Computed values

Formula, Symmetry, Case, Theory, Remark, Result, experiment
monoclinic C4H7BrClNS2, "Cc, No. 9", -, PBEsol, -, ΔHf -0.2 eV atom⁻¹, -
hexagonal SnMn3, "P6_3/mmc, No. 194", -, r²SCAN, -, total magnetic moment per atom 2.8 μ_B/atom, -
3R-ScAgO2, -, -, r2SCAN+D3(BJ), -, calculated bandgap energy 2.5 eV, "optical gap 3.8 eV (powder, diffuse reflectance)"
CS14, R-3m, -, rev-vdW-DF2, -, electron effective mass m* 0.52 m_0, -
orthorhombic Mo4TaTi, "Cmmm, No. 65", -, PET-OMat-S (machine-learned potential), -, lowest optical-branch frequency at the BZ center (negative for an imaginary mode) 147.4 cm^-1, -
cubic Nb15Ti, "Pm-3m, No. 221", -, PET-OMAD-S (machine-learned potential), -, G_Hill 20.03 GPa; E_Hill 57.41 GPa; elastic stiffness coefficient c11 188.9 GPa; elastic stiffness coefficient c12 120.3 GPa; elastic stiffness coefficient c44 13.74 GPa; ν_VRH 0.433, -
Mg8Si3GeO16, Pm, -, PBEsol, -, ΔHf -2.8 eV atom⁻¹, -
HfFe6Ge4Si2, P6/mmm, -, PET-OMat-S (machine-learned potential), -, ΔHf -0.3 eV atom⁻¹, -
tetragonal AgAuHf, "I4mm, No. 107", -, MACE-MPA-0 (machine-learned potential), -, lowest optical-branch frequency at the BZ center (negative for an imaginary mode) 104.3 cm^-1, -
C22H17N, C2, at 3 GPa, r2SCAN+D3(BJ)-ATM, -, average volume per atom 8 Å³ per atom, "C22H17N (C2) at ambient pressure: volume 9.67 Å³/atom (133 K, diffraction)"
tetragonal NbTaSr2N2O4, "P4cc, No. 103", at 2.5 GPa, PBEsol, -, calculated lowest direct bandgap 1.094 eV, -
orthorhombic TaInO4, "Cmcm, No. 63", under biaxial strain of -0.8% in the (001) plane, PET-OMAD-S (machine-learned potential), -, strain-induced change in total energy 0.956 meV atom⁻¹; average in-plane stress (tensile positive) -1.303 GPa, -
TiSe2, P63/mmc, -, TM, -, electronic DOS in a window of about ±0.2 eV centered on the Fermi energy 0.349 states/eV per atom, -
SeTe, C2/m, "+2% biaxial strain in the (001) plane, other dimensions held", r2SCAN+D3(BJ), -, calculated bandgap energy 0.0 eV, "unstrained Se0.5Te0.5 (alloy, P3121): optical gap 0.75 eV (approximate, nominal composition, optical absorption)"
rhombohedral Cu3Se2, "R32, No. 155", under biaxial strain of +3.6% in the (0001) plane, AM05, -, calculated bandgap energy 0.0 eV, -
Ag2Ge4O9, Pca21, -, HISS, -, electron effective mass m* 0.35 m_0, -
cubic Ga4Ni4Ru3FeMn4, "P-43m, No. 215", +0.75% [111] uniaxial strain, r2SCAN+rVV10, -, total magnetic moment per atom 1.0 μ_B/atom, -
orthorhombic TaAs, "Cmcm, No. 63", -, SevenNet-0 (machine-learned potential), -, B0 183 GPa, -
monoclinic MgGeTl2In2O8, "Cm, No. 8", -, DD-r2SCANH, -, calculated lowest direct bandgap 2.237 eV, -
rhombohedral Ga4N3P, "R3m, No. 160", -, WC, -, average volume per atom 13 Å³ per atom, -
orthorhombic AlZn5Ag2, "Pbam, No. 55", "under biaxial strain of +3% in the (010) plane, other dimensions fixed", r2SCAN-L, -, electronic DOS in a window of about ±0.4 eV centered on the Fermi energy 0.306 states/eV per atom, -
tetragonal TaPb2ScO6, "I4/m, No. 87", at 6 GPa, LDA, doubtful: it includes the strain energy of another functional's geometry, H − H(Fm-3m) -20.25 meV atom⁻¹, -
Mg2LaSbO6, R3, -, r²SCAN, -, calculated bandgap energy 3.7 eV, -
monoclinic AuAsSe, "P2_1/m, No. 11", at 4.5 GPa, LDA, -, average volume per atom 19 Å³ per atom, -